First-principles data

Task: estimate the revPBE result for NbIr$_3$ [Pm$\bar{3}$m].
Answer: elastic constant C44 242.7 GPa, Poisson's ratio (Hill average) 0.238, longitudinal speed of sound in a polycrystal 5.604 km/s, transverse speed of sound in a polycrystal 3.287 km/s and elastic Debye temperature 438.3 K

Task: estimate the PET-OMAD-S (machine-learned potential) result for MgTiSe$_3$ [R$\bar{3}$].
Answer: elastic constant C44 27.39 GPa, Poisson's ratio (Hill average) 0.318, longitudinal speed of sound in a polycrystal 4.503 km/s, transverse speed of sound in a polycrystal 2.325 km/s and elastic Debye temperature 278.1 K

Q: What does PET-MAD-S 1.6 (machine-learned potential) give for GaAl$_2$P$_2$As [I$\bar{4}$m2]?
A: The elastic constant C44 is 59.12 GPa, the Poisson's ratio (Hill average) is 0.246, the Vickers hardness (empirical estimate) is 6.865 GPa, the longitudinal speed of sound in a polycrystal is 6.299 km/s, the transverse speed of sound in a polycrystal is 3.656 km/s and the elastic Debye temperature is 436.4 K.

Task: estimate the PET-OMAD-S (machine-learned potential) result for Al3PSb2 [P3m1].
Answer: elastic constant C44 26.16 GPa, Poisson's ratio (Hill average) 0.286, Vickers hardness (empirical estimate) 4.440 GPa, longitudinal speed of sound in a polycrystal 5.094 km/s, transverse speed of sound in a polycrystal 2.787 km/s and elastic Debye temperature 312.4 K

Q: What does PET-OMAD-S (machine-learned potential) give for CdZnSe$_2$ [P3m1]?
A: The elastic constant C44 is 17.46 GPa, the Poisson's ratio (Hill average) is 0.341, the longitudinal speed of sound in a polycrystal is 3.839 km/s, the transverse speed of sound in a polycrystal is 1.886 km/s and the elastic Debye temperature is 215.1 K.

Q: What does DFT (PBEsol) give for CsCl-type ScAg?
A: The elastic constant C44 is 49.06 GPa, the Poisson's ratio (Hill average) is 0.333, the longitudinal speed of sound in a polycrystal is 4.590 km/s, the transverse speed of sound in a polycrystal is 2.296 km/s and the elastic Debye temperature is 285.6 K.

Q: What does PET-OMAD-S (machine-learned potential) give for CaPb$_2$Bi$_2$ [P$\bar{3}$m1]?
A: The elastic constant C44 is 9.48 GPa and the Poisson's ratio (Hill average) is 0.424.

Experiment gives SrCl2 (Fm-3m) a C44 of 9.72 GPa (195 K, ultrasonic pulse echo), a Poisson's ratio of 0.327 (fluorite, 298 K, Hill average of single-crystal constants, Brillouin scattering elastic constants), a longitudinal speed of sound of 4.284 km/s (fluorite, single crystal, 298 K, isotropic Hill average from single-crystal elastic constants, Brillouin scattering), a transverse speed of sound of 2.173 km/s (fluorite, single crystal, 298 K, isotropic Hill average from single-crystal elastic constants, Brillouin scattering) and a Debye temperature of 224 K (fluorite, calorimetric, from low-temperature specific heat).
Q: What does DFT (PBEsol) give for fluorite-type strontium chloride?
A: The elastic constant C44 is 10.16 GPa, the Poisson's ratio (Hill average) is 0.326, the longitudinal speed of sound in a polycrystal is 4.267 km/s, the transverse speed of sound in a polycrystal is 2.170 km/s and the elastic Debye temperature is 240.0 K.